Simulation summary

- Nb2Ru (space group P-3m1), neutral Nb vacancy (next to 2 Nb and 6 Ru), Ru-rich case, periodic cell with 54 atoms: AM05 (remark: doubtful: it includes the strain energy of another functional's geometry) energy of formation 3.02 eV
- CsAgRuBr6 (space group P312): r²SCAN (remark: doubtful: the cells may be in different spin or electronic states, so their differences needn't come from the stated change) largest single-site spin moment (m_max) 1.213 μ_B
- TiPd2Zn3 (space group P4mm): MACE-MPA-0 (machine-learned potential) lowest ω_opt(Γ) (< 0 if imaginary) 81.65 cm-1
- Mg2Zn3Se4Te (space group R3m): HSE06 E_f -0.98 eV atom⁻¹
- Ba2AuZn3 (space group Fmmm), Cd incorporated on the Au sublattice, 1 out of 4: vdW-DF2 density of states within about 0.4 eV of the Fermi energy 0.755 states/eV per atom
- MnPdAu4Ni6 (space group Pmm2): MACE-MPA-0 (machine-learned potential) transverse elastic wave velocity in the polycrystal 1.222 km/s, elastic Debye temperature θD 171.5 K
- Co2Pt3Ni (space group P-3m1), (0001) surface, 12.9 Å slab: r²SCAN surface energy 1.19 J/m²
- SrMgTiPt2 (space group I-4m2), Cd incorporated on the Mg sublattice, 1 out of 5: HSE06 (remark: doubtful: it includes the strain energy of another functional's geometry) substitution energy 0.73 eV
- OsAl, (110) film, about 11 Å thick: LDA density of states within about 0.2 eV of the Fermi energy 0.896 states/eV per atom
- Sr2CdO3 (space group P-3m1): HSE06 a 3.557 Å, cell parameter along the c axis 8.513 Å, volumetric mass density 5.976 g cm⁻³, mean distance to the closest neighbouring atom 2.477 Å, smallest interatomic separation 2.426 Å
- GdNbO4 (space group C2/c), Re substituting for Nb, 25% Re: HSE06 (remark: doubtful) computed largest energy gap near the Fermi level 2.272 eV; vs observed: undoped GdNbO4 (monoclinic fergusonite, C2/c): band gap = 4.93 eV (powder, UV-vis diffuse reflectance)
- Y2NiAl4Si2 (space group I4/mmm): GGA-PBEsol lowest ω_opt(Γ) (< 0 if imaginary) 102.8 cm-1
- V2FeNiSn2 (space group I-42d): MACE-MPA-0 (machine-learned potential) volume 16.7 Å³/atom
- PtPdAl (space group Pnma), Si incorporated on the Al sublattice, 1 out of 8: r²SCAN a 5.415 Å, length of lattice vector b 4.065 Å, cell parameter along the c axis 7.860 Å, average bond length at the dopant site (10 nearest neighbors) 2.636 Å, change in average atomic volume -0.252 %
- cubic Ca2Sn (space group Fm-3m), (110) surface, 10.6 Å film: GGA-PBEsol surface energy 0.67 J/m²
- MgSc2Zn (space group P4mm), (110) surface, 8.9 Å film: HSE06 computed band gap 0.00 eV
- Hf3AuGa3 (space group C2/m), (1 0 0) surface, 9.6 Å slab: PET-OMat-S (machine-learned potential) surface energy 1.53 J/m²
- Cr4AlGeC2 (space group P-6m2), (11-20) surface, 7.1 Å slab: r²SCAN (remark: doubtful) density of states within about 0.2 eV of the Fermi energy 0.449 states/eV per atom, spin polarisation of the electronic states near the Fermi level 45.12 %, largest single-site spin moment (m_max) 2.575 μ_B
- RhCo3Ag2 (space group P1): HSE06 computed band gap 0.00 eV
- HfZr3N2 (space group P-3m1), neutral Zr-on-Hf antisite, 36 atoms per supercell: r²SCAN avg. 1NN radial relaxation around the defect (+ outward, − inward) 0.028 Å, maximum host-atom displacement 0.029 Å
- K3RbCu2Au2Cl4Br8 (space group P-4m2): MACE-MPA-0+D3(BJ) (machine-learned potential) volume 29.3 Å³/atom
- Sb4STe5 (space group C2/m): rVV10 volume 32.6 Å³/atom
- TiV2C2, (11-20) surface slab, approximately 7 Å thick, indexed in the ordered unit cell, with Mo on the outermost Ti sites: HSE06 density of states within about 0.2 eV of the Fermi energy 0.314 states/eV per atom, spin polarisation of the electronic states near the Fermi level 15.08 %, largest single-site spin moment (m_max) 1.112 μ_B
- manganese ditelluride (MnTe2) (space group Cmcm): r2SCAN+rVV10 density of states within about 0.4 eV of the Fermi energy 0.244 states/eV per atom, largest single-site spin moment (m_max) 3.804 μ_B; vs observed: MnTe2 (pyrite, Pa-3): ordered moment = 5 μB (for Mn)
- In5AlP6 (space group Pmm2), neutral P vacancy (site 3 of 4), 24-atom cell, from the pure elements: GGA-PBEsol energy of formation 2.39 eV
- InAl5Sb6 (space group P3m1), Sn incorporated on the In sublattice, 1 out of 4: HSE06 (remark: doubtful: it includes the strain energy of another functional's geometry) substitution energy 1.25 eV
- La2Ir2Cu (space group Immm), (1 0 0) surface, 4.3 Å slab: GGA-PBEsol surface energy 1.16 J/m²
- Ga4NP2As (space group Pmm2): r²SCAN a 3.740 Å, length of lattice vector b 3.742 Å, cell parameter along the c axis 10.43 Å
- A15 niobium-germanium (space group Pm-3n), Ir incorporated on the Ge sublattice, doped with 25% iridium: LAK density of states within about 0.4 eV of the Fermi energy 0.837 states/eV per atom
- Mn3Fe6Pt2Pd (space group Pmm2): r²SCAN (remark: doubtful: the cells may differ in a second way, such as a distortion that only some of them made, so their differences needn't come from the stated change) a 4.127 Å, length of lattice vector b 4.165 Å, cell parameter along the c axis 9.522 Å
- K8Na3Tl13 (space group R-3m), Cs incorporated on the K sublattice (12-fold site), 1 out of 8: GGA-PBEsol density of states within about 0.4 eV of the Fermi energy 0.454 states/eV per atom
- Ni4Cu (space group I4/m), (110) surface, 3.9 Å film: r²SCAN (remark: doubtful: it includes the strain energy of another functional's geometry) surface energy 2.63 J/m²